According to DD-RSH-CAM, K4HClBr2 (space group P2/m) has a calculated band-gap energy of 6.75 eV. At the PET-OMat-S (machine-learned potential) level, Hg3 Pb2 S6 Sn1 (space group P3m1) shows an atomic volume of 23.9 Å³ per atom. At the AM05 level, Mo1 Se4 Zn1 (space group P2/c) shows a ΔH_f of -0.19 eV/atom. At the MACE-MPA-0 (machine-learned potential) level, Nb7Ru (space group Im-3m) (+3% uniaxial strain along [001]) shows an energy relative to the unstrained structure of 12.30 meV per atom and a uniaxial normal stress (compression negative) of 7.416 GPa. According to PBEsol, Ni7 Zr2 (space group C2/m) has a lattice parameter a of 4.630 Å, a b of 8.111 Å, a lattice constant c of 6.208 Å, a mass per unit volume of 8.791 g/cm³, a mean nearest-neighbour (NN) spacing of 2.433 Å and a lattice parameter β (conventional cell) of 106.0 deg. Measurements on it find a = 4.698 Å (experimental cell quoted from ICSD 2778, on the paper's own axes). According to WC, Cs2 I6 U1 (space group P-3m1) has a net spin moment of 0.22 μB/atom. At the HSE06 level, Cu2 O2 Sr1 (space group I4_1/amd) (biaxially strained by -1% in the (100) plane) shows a lattice constant c of 9.736 Å, a mass per unit volume of 5.561 g/cm³, a mean nearest-neighbour (NN) spacing of 1.956 Å, a minimum first-shell distance around O of 1.836 Å, a longest center-to-vertex distance in the O coordination polyhedron of 1.843 Å and an ε_zz (z normal to the (100) plane) of 1.078 %. Experimentally, unstrained Cu2 O2 Sr1 (I41/amd) has a = 5.469, c = 9.826 Å (powder) and a density of 5.51 g/cm³ (single crystal, direct density measurement). According to PBEsol, Ag2 Hg1 Se3 Si1 Te1 (space group Cm) (biaxially strained by -1.5% in the (010) plane) has an energy relative to the unstrained structure of 2.686 meV per atom and a half-trace of the in-plane stress tensor (compression negative) of -1.068 GPa. At the PBEsol+SOC level, Al3 Pt1 Ru2 (space group P4/mmm) (under 20 GPa pressure) shows an average DOS within approximately ±0.2 eV of the Fermi level of 0.449 states/eV per atom. At the r2SCAN level, Co2 Cu1 Sn2 (space group Pmma) (biaxially strained by +0.8% in the (100) plane) shows an average DOS within approximately ±0.2 eV of the Fermi level of 0.523 states/eV per atom, a spin polarization near the Fermi level of -16.33 % and a maximum atom-resolved spin moment of 0.925 μB. According to LDA, MnTiSb2 (space group P-3m1) (spins up-up-down) has an average DOS within approximately ±0.4 eV of the Fermi level of 0.997 states/eV per atom, a spin polarization near the Fermi level of -4.65 %, a maximum atom-resolved spin moment of 2.714 μB and an E − E(FM start) of 80.76 meV per Mn atom. At the r2SCAN level, Se2 Sn2 Ti1 Zr1 (space group P4mm) (under 4 GPa pressure) shows an atomic volume of 20.5 Å³ per atom. At the MACE-MPA-0 (machine-learned potential) level, Ge1 Mn4 Si1 V2 (space group I4mm) shows a bulk modulus B of 199 GPa. At the PBEsol level, FrK2Ag3Sb2 (space group R-3m) shows a minimum optical phonon frequency ω_min at the Γ point (imaginary modes negative) of 40.68 1/cm. At the MACE-MPA-0 (machine-learned potential) level, P1 Pt8 Sc2 (space group P4/mmm) shows an atomic volume of 16.0 Å³ per atom. At the SevenNet-l3i5 (machine-learned potential) level, Ca1 Cd1 H1 P1 (space group P6_3mc) shows a bulk modulus B of 53 GPa. At the r2SCAN level, Al12 Co3 Ni1 Ta8 (space group R-3m) (under 2.5 GPa pressure) shows a relative change in volume ΔV/V_0 of -1.296 %. According to TPSS, Br6 Ni1 Sr1 (space group R-3) (remark: doubtful: it includes the strain energy of another functional's geometry) has a ΔH_f of -0.90 eV/atom. At the r2SCAN+D3(BJ) level, Cl3 Si1 (space group R-3) shows an effective mass of electrons of 1.44 m_0. According to r2SCAN, O4 Ta1 Ti1 (space group I-4m2) has an average DOS within approximately ±0.2 eV of the Fermi level of 0.382 states/eV per atom, a spin polarization near the Fermi level of 82.62 % and a maximum atom-resolved spin moment of 0.677 μB. According to PET-OMat-S (machine-learned potential), Cd2 Mg2 S3 Se1 (space group R3m) has a bulk modulus B of 51 GPa. At the LDA level, Ag2 Br6 Te1 (space group R-3) (ordered R3 structure with 33% unlike-atom pairs) shows an average DOS within approximately ±0.4 eV of the Fermi level of 0.795 states/eV per atom. According to PBEsol, Co3 Mn3 Ni2 (space group Immm) (biaxially strained by +3% in the (100) plane) has an average DOS within approximately ±0.2 eV of the Fermi level of 1.142 states/eV per atom, a spin polarization near the Fermi level of 25.97 %, a maximum atom-resolved spin moment of 2.774 μB, an energy relative to the unstrained structure of 7.125 meV per atom and a half-trace of the in-plane stress tensor (compression negative) of 3.653 GPa. According to HISS, RhCu4Al5 (space group C2/m) (+1.5% biaxial strain in the (010) plane) has an atomic volume of 14.3 Å³ per atom.